Computed values

Compound; Space group; System; Functional; Remark; Magnetic moment [μB per atom]; lab value
Sc-Cr-Au compound Sc6Cr16Au7; Fm-3m; -; PBE; -; 0.00; -
VO2 (vanadium(IV) oxide); P21/c; -; r2SCAN+D3(BJ)-ATM; -; 0.33; -
CrTiNbN3 (chromium titanium niobium nitride); P3m1; (11-20) biaxial strain, ε = +1%; PBEsol; -; 0.38; -
Th2MnN3 (thorium manganese nitride); C2/m; -; PBEsol; -; 0.00; -
Sr2CdFeO4 (strontium cadmium iron oxide); I4/mmm; (100) biaxial strain, ε = -1.6%; PBEsol; -; 0.39; -
MoWCo6; P-6m2; -; r²SCAN; -; 0.45; -
CaCrNbO6Pb; F-43m; -; PBEsol; -; 0.30; -
FeCuMn4O8 (iron copper manganese oxide); F-43m; -; PBEsol; -; 0.50; -
rhombohedral bismuth iron oxide; R3c; ε = +3% along [0001], all other strain components zero; rSCAN; not the ground state; 1.00; BiFeO3 (perovskite): saturation moment per atom = 0.01 μB (in a saturating field, 5 K, weak ferromagnetism of canted antiferromagnet, epitaxial film, SQUID magnetometry)
Au2CoIn; P3m1; -; PBEsol; -; 0.38; -
BaO6RuSrTi; I-4m2; -; PBE; -; 0.20; -
CrOBr (chromium oxide bromide); -; sheet, both in-plane lattice constants changed by -3%; PBE; -; 1.00; -
B2O12Sr3V3; P-62m; -; r²SCAN; -; 0.15; -
Mn2FeVO6 (manganese iron vanadium oxide); P-1; -; PBE+U; -; 0.00; -
Ba4CoRe2O12 (barium cobalt rhenium oxide); R-3m; -; PBE+U; -; 0.16; saturation moment per atom = 0.08421 μB (powder, 1.8 K, SQUID saturation magnetization)
Rb4FeSbCl12; P4/mmm; -; PBE; -; 0.28; -
GdPd2P2 (gadolinium palladium phosphide); I4/mmm; -; PBE; -; 1.39; -
Fe2Co4InSi (iron cobalt indium silicide); R-3m; -; PBEsol; -; 1.29; -
CeAgCuGe2; I-4m2; +1% biaxial strain in the (001) plane; r²SCAN; -; 0.19; -
HfCoSi; F-43m; on the lattice of VCoSi; WC; doubtful; 0.00; -
Mn-Fe compound MnFe3; R-3m; -; PBEsol; -; 1.77; -
L12 FeNi3; -; (001) biaxial strain, ε = -1%; rev-vdW-DF2; -; 1.16; unstrained FeNi3 (Pm-3m): saturation moment per atom = 1.183 μB (magnetic induction)
Ir2Co5Ni; C2/m; -0.8% uniaxial strain along [100]; PBEsol; -; 1.10; -
Co2P (dicobalt phosphide); Fm-3m; at the lattice parameters of Ir2P; LDA; -; 0.00; -